DFT-r2SCAN run on CaLaO6Ta2 (#225) finished: density of states within about 0.2 eV of the Fermi level = 0.331 states/eV per atom
r2SCAN+rVV10 run on HfPtS2Se2 (#6), [010]–[100] shear strain: +4.5% finished: lowest optical phonon at the zone centre (negative if imaginary) = 68.21 cm⁻¹
EAM (force field) run on Al3Cu3Pt2 (#187) finished: volume = 14.4 Å³ per atom
DFT-PBE run on Nb3MoSe8 (Pmm2), -3% biaxial strain in the (010) plane (remark: doubtful: the k-mesh, or the interpolation on it, may be too coarse) finished: density of states within about 0.4 eV of the Fermi level = 0.635 states/eV per atom
DFT-PBEsol run on Hf3N8Si3 (#146), [0001]–[1-100] shear strain: +2.25% (remark: doubtful: the k-points may have missed a band edge, or a crossing of bands) finished: computed band gap = 2.72 eV
DFT-PBEsol run on ordered Mg1.5Zn1.5WN4 (#6), biaxially strained by +3% in the (001) plane finished: electron effective mass = 1.34 electron masses
SevenNet-l3i5 (machine-learned potential) run on Pb2SnHfO6 (R3m) finished: shear modulus (Hill average) = 63.88 GPa, Young's modulus (Hill average) = 162.5 GPa, energy relative to the P4/mmm structure = -21.38 meV/atom
DFT-PBEsol run on InO3Sc (#156) finished: computed band gap = 2.34 eV
DFT (LDA) run on Na5RbS6 (#38) finished: electron effective mass = 0.34 electron masses
DFT (LDA) run on CrP (#194) finished: volume = 11.7 Å³ per atom; vs measured: CrP (Pnma): volume = 12.47 Å³/atom (diffraction)
vdW-DF-C09 run on AlBSb2 (#160), biaxially strained by +1% in the (0001) plane finished: volume = 24.4 Å³ per atom
LAK run on CdFe5O8 (#216), pressurized to 3 GPa finished: density of states within about 0.4 eV of the Fermi level = 0.324 states/eV per atom, spin polarisation near the Fermi level = -47.48 %, largest spin moment on one atom = 4.010 μB
rev-vdW-DF2 run on ordered Sn0.5Ge0.5S, 2D sheet finished: ionization energy = 5.02 eV
DFT-PBEsol run on Hf2Sn2TeS3Se4, sheet finished: electron affinity = 5.78 eV
DFT-PBE run on ordered Sn0.125Si0.875 (#215), biaxially strained by +1% in the (001) plane finished: lowest optical phonon at the zone centre (negative if imaginary) = 98.82 cm⁻¹
DFT-PBEsol run on AlCCrNb (#186) finished: formation energy = -0.35 eV per atom
GW (G0W0@PBEsol) run on ordered W0.5Mo0.5Se2 (#187), [1-100]–[11-20] shear strain: +2.4% finished: computed smallest direct gap = 1.766 eV; vs measured: unstrained W0.5Mo0.5Se2 (alloy, P63/mmc): smallest direct gap = 1.6 eV (80 K, reflectance)
MS2 run on O6Ta2Zn (#12), pressurized to 20 GPa finished: volume = 10.7 Å³ per atom; vs measured: O6Ta2Zn (Pbcn) at ambient pressure: volume = 11.32 Å³/atom (diffraction)
rev-vdW-DF2 run on Ga2Ge2Te5 (#164) finished: volume = 27.1 Å³ per atom
DFT-PBEsol run on ordered Ti6InSn0.5Si0.5 (#187) finished: density of states within about 0.4 eV of the Fermi level = 1.122 states/eV per atom
DFT (LDA) run on Bi2Ge2Te5 (#160), uniaxial strain ε = -1.5% along [1-100] finished: volume = 30.1 Å³ per atom
GW (G0W0@PBE) run on rock-salt PbTe, +2.4% strain along the [001] axis, no transverse cell relaxation finished: computed smallest direct gap = 1.064 eV; vs measured: unstrained PbTe (rocksalt, Fm-3m): smallest direct gap = 0.32 eV (300 K, direct)
DFT-PBEsol run on GeMoSi3Zr (#38), uniaxial strain ε = -2.25% along [100] finished: density of states within about 0.2 eV of the Fermi level = 0.391 states/eV per atom, energy relative to the unstrained cell = 7.502 meV/atom, uniaxial stress, positive in tension = -6.817 GPa
PET-OMAD-S+D3(BJ) (machine-learned potential) run on InTe (#194), biaxially strained by -1.2% in the (0001) plane finished: lowest optical phonon at the zone centre (negative if imaginary) = 19.38 cm⁻¹
DFT-PBE run on ordered Al0.625Ga0.375 (#12) (remark: doubtful) finished: density of states at the Fermi level = 0.413 states/eV per atom
DFT (LDA) run on AlO3Sb (#99), pressurized to 2 GPa finished: electron effective mass = 0.32 electron masses
GFN1-xTB (tight binding) run on ordered Sn0.25Si0.75C (#215), +1% biaxial strain in (111), no Poisson relaxation finished: energy relative to the unstrained cell = 3.450 meV/atom, mean in-plane stress, positive in tension = 4.622 GPa
DFT-PBE run on Co4HfZrSi4 (C2/m), +2% biaxial strain in the (100) plane finished: density of states within about 0.2 eV of the Fermi level = 0.644 states/eV per atom, energy relative to the unstrained cell = 10.45 meV/atom, mean in-plane stress, positive in tension = 5.785 GPa
PET-OMat-S (machine-learned potential) run on Ni2PtSi4Ti (#6) finished: shear modulus (Hill average) = 40.17 GPa, Young's modulus (Hill average) = 110.6 GPa, Poisson's ratio (Hill average) = 0.377, longitudinal speed of sound in a polycrystal = 5.449 km/s, transverse speed of sound in a polycrystal = 2.422 km/s, elastic Debye temperature = 335.0 K
DFT-PBEsol run on BiINaP (#160) finished: hole mass (harmonic mean over directions) = 0.444 m_e
PET-OMat-S (machine-learned potential) run on AlBi2FeO6 (#146) (remark: not the ground state) finished: lowest optical phonon at the zone centre (negative if imaginary) = 82.84 cm⁻¹
DFT-PBE run on rhombohedral GeTe finished: elastic constant C33 = 35.96 GPa, elastic constant C44 = 26.00 GPa, Poisson's ratio (Hill average) = 0.208, longitudinal speed of sound in a polycrystal = 3.329 km/s, transverse speed of sound in a polycrystal = 2.021 km/s, elastic Debye temperature = 217.8 K; vs measured: Poisson's ratio = 0.25 (rhombohedral, ceramic, 300 K, derived from ultrasonic sound velocities), longitudinal speed of sound = 3.3 km/s (polycrystal, resonant ultrasound spectroscopy), transverse speed of sound = 1.74 km/s (polycrystal, 300 K, resonant ultrasound), Debye temperature = 166 K (calorimetric, from liquid-helium-range heat capacity)